In2SeS (Cm), sheet, 2 layers
functional: optB88-vdW
remark: doubtful
IP: 5.98 eV

In3GaTe4 (Pm), nanosheet, number of layers: 1
functional: PBE+D3(BJ)
remark: doubtful
IP: 5.46 eV

ZrO2 (P42/nmc), (100) surface, 9.0 Å film
functional: PW91
IP: 5.06 eV

Cd2Hg2ZnTe5 (R3m), (11-20) surface plane, d_slab = 6.9 Å
functional: DFT-PBE
IP: 5.14 eV

zinc-blende indium(III) nitride, (1 1 0) surface plane, d_slab = 8.8 Å
functional: DFT-PBEsol
IP: 5.24 eV

InGaSTe (Pmn21), (1 0 0) surface plane, d_slab = 4.1 Å
functional: DFT-PBEsol
IP: 5.37 eV

NaLuS2 (R-3m), (11-20) surface, 7.7 Å film
functional: DFT-r2SCAN
IP: 5.32 eV

Al2NP (P3m1), (11-20) surface plane, d_slab = 12.2 Å
functional: DFT-PBE
IP: 4.95 eV

zirconium(IV) sulfide (P63mc), nanosheet, number of layers: 1
functional: PBE+D3(BJ)
IP: 6.39 eV
expt.: ZrS2 (P-3m1): ionisation energy 6.9 eV (single crystal, (001) face, photoemission threshold)

rock-salt lead(II) telluride, (1 1 0) surface plane, d_slab = 11.6 Å
functional: DFT-PBE
IP: 4.60 eV
expt.: PbTe (Fm-3m): ionisation energy 5 eV (photoemission threshold)

rock-salt NaCl (Fm-3m), (110) surface, 12.1 Å film
functional: DFT-PBE
IP: 6.29 eV
expt.: NaCl (Fm-3m): ionisation energy 8.54 eV (photoelectric threshold)

anatase hafnium dioxide, (1 0 0) surface plane, d_slab = 4.0 Å
functional: HSE06@PBE
IP: 8.31 eV

SnGeS2 (Pmc21), nanosheet, 4 layers thick
functional: DFT (LDA)
remark: doubtful
IP: 5.22 eV

Pb2SSe (R-3m), (11-20) surface, 4.2 Å film
functional: DFT-r2SCAN
IP: 4.98 eV

indium(I) chloride (Cmcm), (0 0 1) surface plane, d_slab = 11.2 Å
functional: rSCAN
IP: 5.27 eV

alpha-quartz silicon dioxide (P3221), (0001) surface plane, d_slab = 9.1 Å
functional: WC
IP: 8.14 eV
expt.: SiO2 (amorphous): ionisation energy 9.4 eV

MgCdTe2 (P3m1), (11-20) surface plane, d_slab = 9.3 Å
functional: HSE06@PBE
IP: 6.11 eV

GaAlN2, (11-20)-oriented film, ca. 8 Å thick, outermost gallium exchanged for indium
functional: DFT-PBE
IP: 5.18 eV

monoclinic aluminium niobate (C2/m), (1 0 0) surface plane, d_slab = 17.4 Å
functional: HSE06@PBE
IP: 8.92 eV

BaSrF4 (R-3m), (11-20) surface, 4.3 Å film
functional: revTPSS
IP: 6.89 eV

Ga2SeS (P-3m1), nanosheet, number of layers: 1
functional: PBE+D3(BJ)
remark: doubtful
IP: 6.15 eV

Mg2Cl3Br (P-6m2), (11-20) surface, 8.6 Å film
functional: DFT (LDA)
IP: 6.73 eV

thallous oxide (R-3m), nanosheet, 2 layers thick
functional: r2SCAN+D3(BJ)
IP: 4.92 eV

B2NP (R3m), (11-20) surface, 5.8 Å film
functional: DFT-PBE
IP: 5.24 eV

LiScS2 (R-3m), (11-20) surface plane, d_slab = 5.5 Å
functional: DFT-PBEsol
IP: 4.91 eV

Be3ZnO4 (Amm2), (1 1 0) surface plane, d_slab = 6.4 Å
functional: DFT-PBE
IP: 6.07 eV

GeSiO4 (I41md), (1 1 0) surface plane, d_slab = 6.5 Å
functional: DFT-PBEsol
IP: 8.51 eV

SiGe (Imm2), (1 1 0) surface plane, hydrogen-terminated film, 6.9 Å thick
functional: DFT-r2SCAN
IP: 4.73 eV

SrBiSbO6 (P312), (11-20) surface plane, d_slab = 8.2 Å
functional: PBE+D3(BJ)
IP: 6.79 eV

BiGaO3 (R3c), (11-20) surface plane, d_slab = 5.5 Å
functional: DFT-PBEsol
IP: 5.21 eV

diamond-cubic Ge (Fd-3m), (111) surface, 13.3 Å film, hydrogen-capped
functional: DFT-PBE
IP: 4.47 eV

GaAlNP (R3m), (11-20) surface plane, d_slab = 7.0 Å
functional: DFT-PBE
IP: 4.79 eV